Simulation summary

Crystal; Space group; System; experimental value; Method; Remark; Result
InGaS3; Cm, #8; -; InGaS3 (P61): band gap = 2.73 eV (imaging spectroscopic ellipsometry); HSE06@PBE; -; calculated energy band gap 1.91 eV
alpha-sodium cobalt oxide; -; -; -; DFT (PBEsol); -; wavenumber of the lowest-lying optical phonon at the Brillouin zone centre (negative if imaginary) 197.8 cm-1
NaCl-type strontium monoselenide; -; -; electronic permittivity = 4.24, refractive index = 2.22 (at 589 nm); DFT-LDA; -; "orientationally averaged electronic relative permittivity ε_r,∞ 5.562; long-wavelength refractive index n_∞ averaged over polarisation directions 2.358; linear birefringence (e-ray index minus o-ray index) 0.000"
VSnS4; P3m1; -; -; HSE06 hybrid DFT; -; max. atomic spin moment m_s 1.293 μ_B
WAl3N4; P-6m2, #187; with the lattice vectors of WMo3N4; -; LDA (VWN); -; calculated energy band gap 0.00 eV
Fe6PtCo; P4/mmm, #123; -; -; MACE-MPA-0 (machine-learned potential); -; volume per atom 12.4 A^3/atom
AlMn; P4/mmm, #123; -; -; DFT-LDA; not the ground state; calculated energy band gap 0.00 eV
HfTiS4; P-3m1; +1% biaxial strain in the (0001) plane; -; DFT-LDA; -; volume per atom 19.3 A^3/atom
cubic MgPb2TeO6; -; (001)-plane biaxial strain: +1%, cell clamped out of plane; -; HSE06@PBE; -; calculated energy band gap 3.76 eV
Mg2Zn3O5; Imm2, #44; biaxially strained by +1.5% in the (010) plane; Zn0.6Mg0.4O (alloy, wurtzite, P63mc): optical gap = 4.35 eV (film, 298 K, approximate, excitonic absorption edge, barrier layers, optical transmittance); HSE06@PBE; -; calculated energy band gap 3.18 eV
tantalum monophosphide; I4_1md, #109; -; highest zone-centre phonon = 410.9 cm⁻¹ (non-centrosymmetric body-centred tetragonal (NbAs type), single crystal, 300 K, polarized micro-Raman); DFT (PBEsol); without LO-TO splitting; maximum zone-center phonon frequency (no LO-TO splitting) 409 cm-1
TlLaAsCl; R3m, #160; -; -; PET-OMAD-S (machine-learned potential); without LO-TO splitting; maximum zone-center phonon frequency (no LO-TO splitting) 172 cm-1
TiWO5; Pm, #6; -; -; DFT (PBEsol); -; orientationally averaged effective hole mass (harmonic average) 1.907 m₀
NbMo2; P-3m1; +3% shear strain between [1-100] and [0001]; -; PET-OMat-S (machine-learned potential); without LO-TO splitting; maximum zone-center phonon frequency (no LO-TO splitting) 234 cm-1
BaPbSn2O6; P4/nbm; -; -; DFT (PBE); -; "orientationally averaged effective hole mass (harmonic average) 0.962 m₀; energy relative to the ordered I-42m structure 5.195 meV atom⁻¹"
Al4TeSe2S; P3m1, #156; -; -; DFT-LDA; -; volume per atom 24.5 A^3/atom